DFT results

r2SCAN meta-GGA gives Ti2Se2S (Immm) a formation enthalpy of -1.38 eV atom⁻¹.
r2SCAN meta-GGA gives Mo2CH (P6_3/mmc) a formation enthalpy of 0.11 eV atom⁻¹.
Experimentally, Br2Mg (P-3m1) has a formation enthalpy of -524.2 kJ/mol, or -1.811 eV/atom (powder, 298 K, solution calorimetry). optB86b-vdW gives Br2Mg (P-3m1) a formation enthalpy of -1.55 eV atom⁻¹.
As measured, NiS (R3m) has a formation enthalpy of -82 kJ/mol (millerite, 298.15 K). r2SCAN meta-GGA gives rhombohedral NiS a formation enthalpy of -0.45 eV atom⁻¹.
r2SCAN+D4 predicts that HgGaCl4 (P-1) has a formation enthalpy of -1.18 eV atom⁻¹.
r2SCAN meta-GGA predicts that LiPt3 (P-6m2) has a formation enthalpy of -0.28 eV atom⁻¹.
r2SCAN+rVV10 gives Cs2SrH2F2 (I4/mmm) a formation enthalpy of -1.98 eV atom⁻¹.
r2SCAN+rVV10 predicts that AgPdSb (F-43m) has a formation enthalpy of -0.17 eV atom⁻¹.
DFT (PBE) predicts that CoPTh (I4_1md) has a formation enthalpy of -1.15 eV atom⁻¹.
r2SCAN meta-GGA gives Pr4Sc5Rh7O24 (P-1) a formation enthalpy of -2.49 eV atom⁻¹.
r2SCAN+rVV10 gives F4NbOTl (P2_1/c) a formation enthalpy of -2.95 eV atom⁻¹.
optB86b-vdW gives SrCaN (P3m1) a formation enthalpy of -0.78 eV atom⁻¹.
optB86b-vdW gives ordered GeBr1.5Cl0.5 (P2_1) a formation enthalpy of -0.65 eV atom⁻¹.
DFT (PBEsol) predicts that B4Ir2LuRu (P2_1/m) has a formation enthalpy of -0.56 eV atom⁻¹.
r2SCAN+rVV10 gives CsMoRbSe4 (Pnma) a formation enthalpy of -1.02 eV atom⁻¹.
r2SCAN+rVV10 gives BrClMg (P3m1) a formation enthalpy of -1.96 eV atom⁻¹.
DFT (PBEsol) gives CdNTh3 (Pm-3m) a formation enthalpy of -0.69 eV atom⁻¹.
r2SCAN meta-GGA gives CaRh4Si6 (P-6m2) a formation enthalpy of -0.67 eV atom⁻¹.
r2SCAN meta-GGA predicts that ThCr2Si2-type As2BaRu2 has a formation enthalpy of -0.81 eV atom⁻¹.
HSE06 hybrid DFT gives Cu2SSe3SnZn (P1) a formation enthalpy of -0.54 eV atom⁻¹.
r2SCAN meta-GGA predicts that CsLiS3Zr (Cmcm) has a formation enthalpy of -1.74 eV atom⁻¹.
r2SCAN+rVV10 predicts that Cl12SrTa2 (I-42d) has a formation enthalpy of -1.87 eV atom⁻¹.
r2SCAN+rVV10 predicts that NaSb(PO4)2 (C2/m) has a formation enthalpy of -2.17 eV atom⁻¹.
r2SCAN meta-GGA predicts that Hf2NZn (P6_3/mmc) has a formation enthalpy of -1.04 eV atom⁻¹.